1. In2AlSb2As in P3m1, +2.4% biaxial strain in the (0001) plane, other dimensions held: PET-MAD-S 1.6 (machine-learned potential) (remark: without LO-TO splitting) highest Γ-point phonon frequency 336 cm^-1
2. RuTiCN in R3m: PET-OMAD-S (machine-learned potential) (remark: without LO-TO splitting) highest Γ-point phonon frequency 691 cm^-1
3. NiIr<sub>11</sub> in P-6m2: PET-OMAD-S (machine-learned potential) (remark: without LO-TO splitting) highest Γ-point phonon frequency 259 cm^-1
4. YInN2 in R-3m, on the lattice of ScInN2: DFT-PBEsol (remark: without LO-TO splitting) highest Γ-point phonon frequency 636 cm^-1
5. PbGe5 in P21: PET-MAD-S 1.6 (machine-learned potential) (remark: without LO-TO splitting) highest Γ-point phonon frequency 253 cm^-1
6. In<sub>4</sub>P<sub>2</sub>AsSb in Pmm2: SevenNet-l3i5 (machine-learned potential) (remark: without LO-TO splitting) highest Γ-point phonon frequency 307 cm^-1
7. MoWS<sub>4</sub>, sheet, under an in-plane biaxial strain of +1%: GFN1-xTB (tight binding) (remark: without LO-TO splitting) highest Γ-point phonon frequency 427 cm^-1
8. CdHgSTe in P3m1: PBE+D3(BJ) (remark: without LO-TO splitting) highest Γ-point phonon frequency 254 cm^-1
9. WSnO<sub>5</sub> in Pm: PET-OMat-S (machine-learned potential) (remark: without LO-TO splitting) highest Γ-point phonon frequency 841 cm^-1
10. wurtzite magnesium telluride in P6<sub>3</sub>mc, biaxially strained by +2.4% in the (0001) plane: DFT-PBEsol (remark: without LO-TO splitting) highest Γ-point phonon frequency 248 cm^-1
11. Ni<sub>5</sub>Pd<sub>3</sub>Ge<sub>2</sub>Si<sub>2</sub> in P3m1: PET-OMat-S (machine-learned potential) (remark: without LO-TO splitting) highest Γ-point phonon frequency 349 cm^-1
12. Li6O2ClI in P4/mmm: MACE-MPA-0 (machine-learned potential) (remark: without LO-TO splitting) highest Γ-point phonon frequency 556 cm^-1
13. GaAlAs2 in P3m1, -2% biaxial strain in the (0001) plane: DFT-PBEsol (remark: without LO-TO splitting) highest Γ-point phonon frequency 368 cm^-1
14. zircon-type bismuth vanadate, 12 GPa: DFT-PBEsol (remark: without LO-TO splitting) highest Γ-point phonon frequency 920 cm^-1; vs experimental value: BiVO4 (I41/amd) at ambient pressure: highest zone-centre phonon 858 cm⁻¹ (Raman)
15. alpha-LiH2N in I-4, at 4 GPa: DFT-PBEsol (remark: without LO-TO splitting) highest Γ-point phonon frequency 3394 cm^-1; vs experimental value: LiH2N (I-4) at ambient pressure: highest zone-centre phonon 3310 cm⁻¹ (powder, FT-IR transmission)
16. cesium hexafluorosilicate in Fm-3m, 2.5 GPa: DFT-r2SCAN (remark: without LO-TO splitting) highest Γ-point phonon frequency 734 cm^-1; vs experimental value: Cs2SiF6 (Fm-3m) at ambient pressure: highest zone-centre phonon 723 cm⁻¹ (powder, infrared absorption in Nujol mull)
17. AlGa<sub>2</sub>YN<sub>4</sub> in P3m1: PET-OMAD-S (machine-learned potential) (remark: without LO-TO splitting) highest Γ-point phonon frequency 730 cm^-1
18. hexagonal gallium phosphide, biaxially strained by +0.75% in the (0001) plane: DFT-r2SCAN (remark: without LO-TO splitting) highest Γ-point phonon frequency 372 cm^-1; vs experimental value: unstrained GaP (zinc blende, F-43m): highest zone-centre phonon 367 cm⁻¹ (Raman spectroscopy)
19. MoWO<sub>4</sub> in P-6m2, uniaxial strain ∥ [1-100]: +0.5%: PBE+D3(BJ) (remark: without LO-TO splitting) highest Γ-point phonon frequency 719 cm^-1
20. Zn<sub>3</sub>SeTe<sub>2</sub> in P3m1: Stillinger-Weber (force field) (remark: without LO-TO splitting) highest Γ-point phonon frequency 310 cm^-1
21. ZnCdSSe in P3m1, biaxially strained by -1% in the (0001) plane: DFT-PBE (remark: without LO-TO splitting) highest Γ-point phonon frequency 284 cm^-1
22. rutile iron(II) fluoride in P4<sub>2</sub>/mnm: SevenNet-0 (machine-learned potential) (remark: without LO-TO splitting) highest Γ-point phonon frequency 365 cm^-1; vs experimental value: highest zone-centre phonon 496 cm⁻¹ (polarized Raman scattering at room temperature)
23. Ga<sub>2</sub>SeS in R3m: PBE+D3(BJ) (remark: without LO-TO splitting) highest Γ-point phonon frequency 339 cm^-1; vs experimental value: GaSe0.5S0.5 (alloy, layered hexagonal, P63/mmc): highest zone-centre phonon 340 cm⁻¹ (Raman spectroscopy)
24. GeBi<sub>3</sub>SbS<sub>7</sub> in P3m1: rVV10 (remark: without LO-TO splitting) highest Γ-point phonon frequency 259 cm^-1
25. TlCsBrF<sub>2</sub> in Imm2: PET-MAD-S 1.6 (machine-learned potential) (remark: without LO-TO splitting) highest Γ-point phonon frequency 381 cm^-1
26. ZnPbSSe in R3m, at the lattice parameters of PbCdSSe: PET-OMat-S (machine-learned potential) (remark: without LO-TO splitting) highest Γ-point phonon frequency 256 cm^-1
27. HgCd<sub>4</sub>S<sub>5</sub> in P3m1: PET-OMAD-S (machine-learned potential) (remark: without LO-TO splitting) highest Γ-point phonon frequency 294 cm^-1
28. Ga2TeSe, sheet: PET-OMat-S (machine-learned potential) (remark: without LO-TO splitting) highest Γ-point phonon frequency 277 cm^-1
29. MoTi in Cmmm, ε = +3% along [001], all other strain components zero: EAM (force field) (remark: doubtful: it relaxed to a cell whose proportions differ from the given one's by over 8%; without LO-TO splitting) highest Γ-point phonon frequency 263 cm^-1
30. AlScIn<sub>2</sub>O<sub>4</sub> in P-3m1: revPBE (remark: without LO-TO splitting) highest Γ-point phonon frequency 601 cm^-1
31. molybdenum diselenide, sheet: MS2 (remark: without LO-TO splitting) highest Γ-point phonon frequency 359 cm^-1
32. CV<sub>2</sub> in P-3m1: DFT-PBEsol (remark: without LO-TO splitting) highest Γ-point phonon frequency 703 cm^-1